{"compound": "rock-salt AlN", "method": "PBE", "bulk modulus B_0 [GPa]": 252, "experiment": "bulk modulus = 304 GPa (shock compression equation of state)"}
{"compound": "Ga3PAs2", "space_group": "P3m1", "system": "on the lattice of In3PAs2", "method": "PET-MAD-S 1.6+D3(BJ) (machine-learned potential)", "bulk modulus B_0 [GPa]": 25}